Simulation summary

In experiments on Si (Fd-3m), the bulk modulus is 98 GPa (diamond). Within AFQMC, Si is found to have a bulk elastic modulus of 101 GPa. Ti2S [P-3m1] was studied in r2SCAN meta-GGA, where its c13 equals 98.62 GPa, its c33 equals 223.8 GPa, its c44 equals 76.31 GPa, its polycrystalline Poisson's ratio ν (Hill average) equals 0.303, its speed of sound (longitudinal, polycrystalline) equals 6.962 km s⁻¹ and its transverse elastic wave velocity in the polycrystal equals 3.699 km s⁻¹. Within HSE06+BSE, Ga₃AlO₆ [R-3] is found to have an index of refraction n at a wavelength of 589 nm accounting for electron-hole attraction of 2.017. Experiment gives unstrained ZnAl2Se4 (I-4) a band gap of 3.52 eV (13 K, optical energy gap). ZnAl2Se4 [P-42m] (-0.75% uniaxial strain along [110]) was studied in HSE06 hybrid DFT, where its calculated Eg^dir equals 3.070 eV and its uniaxial tensile stress (negative in compression) equals -0.603 GPa. Within r2SCAN meta-GGA, Sc₂YAlO₆ [R-3] is found to have a formation energy from the elements of -3.62 eV atom⁻¹. Ba₄Ga₃Si₅ [P3m1] was studied in DFT (PBEsol), where its formation energy from the elements equals -0.49 eV atom⁻¹. In₃AlAs₃Sb [Pmm2] was studied in BEEF-vdW, where its formation energy from the elements equals -0.22 eV atom⁻¹. Fe₂GaB₂ [P2/m] was studied in OFR2, where its magnetization M equals 0.56 Bohr magnetons per atom. Al₄Si₄AsP₃ [Cm] was studied in DFT (PBEsol) (remark: doubtful), where its electron effective mass equals 0.32 mₑ. Within r2SCAN+D3(BJ), Mg₂Cd₃Te₅ [I-4m2] is found to have a volume per atom of 34.0 A^3/atom. Within mBEEF, Sc₃Si [Pm-3m] (cell parameters taken from Sc₃Ga) is found to have a mean density of states in a window of roughly ±0.2 eV centred on EF of 1.901 states/eV per atom and an average Fermi velocity of 2.161 10⁵ m/s. Within r2SCAN+rVV10, Li₄BaSb₂ [R-3m] is found to have a directional harmonic mean hole mass ⟨1/mh*⟩⁻¹ of 0.353 mₑ. Within HSE06 hybrid DFT, AlSiO₃ [P-31m] (remark: doubtful) is found to have an electron effective mass of 1.08 mₑ. KCaAs [P4/nmm] was studied in DFT (PBEsol) (remark: doubtful), where its directional harmonic mean hole mass ⟨1/mh*⟩⁻¹ equals 1.585 mₑ. Measurements on unstrained HfO2 (P21/c) find a volume of 11.53 Å³/atom (diffraction). HfO2 [P42/nmc] (+2.4% biaxial strain in the (100) plane) was studied in PET-MAD-S 1.6+D3(BJ) (machine-learned potential), where its volume per atom equals 11.4 A^3/atom. Within optB88-vdW, ScMnAsO [P4/nmm] ((001)-plane biaxial strain: +1%) is found to have a volume per atom of 14.3 A^3/atom.